First-principles data

r²SCAN+rVV10 predicts that Mo₄As₂S₁₁ (P3) has a V/N of 22.1 Å³ per atom.
r²SCAN+U predicts that K₂MnNb₆Cl₁₈ (R3̄) has a V/N of 23.1 Å³ per atom.
r²SCAN+rVV10 predicts that Na₃VSe₄ (I4̄3m) has a V/N of 24.1 Å³ per atom.
DFT-PBE predicts that MnTa₂O₆ (C2/m) has a V/N of 13.0 Å³ per atom. In the lab, MnTa2O6 (Pbcn) shows a volume of 11.71 Å³/atom (diffraction).
DFT-PBE gives LiH (R3m) a V/N of 9.8 Å³ per atom. In the lab, LiH (Fm-3m) shows a volume of 8.16 Å³/atom (diffraction).
DFT-PBE gives FeVMoO₇ (Pm) a V/N of 33.4 Å³ per atom. When FeVMoO7 (P-1) is measured, the volume is 14.30 Å³/atom (153 K, diffraction).
DFT (r2SCAN) gives Mo a V/N of 15.6 Å³ per atom. In the lab, Mo (Im-3m) shows a volume of 15.59 Å³/atom (diffraction).
r²SCAN+rVV10 predicts that Sr₈Fe₂O₇N₂ (C2/m) has a V/N of 15.9 Å³ per atom.